Computed values

In the lab, CuCaP (P63/mmc) shows a = 4.06, c = 7.811 Å (powder XRD). With r2SCAN, we obtain for CuCaP (space group P63/mmc) a cell parameter a of 4.014 Å, a lattice parameter c of 7.901 Å, a mass density of 4.054 g/cm³, a mean nearest-neighbour distance of 2.560 Å and a shortest nearest-neighbor distance of 2.318 Å.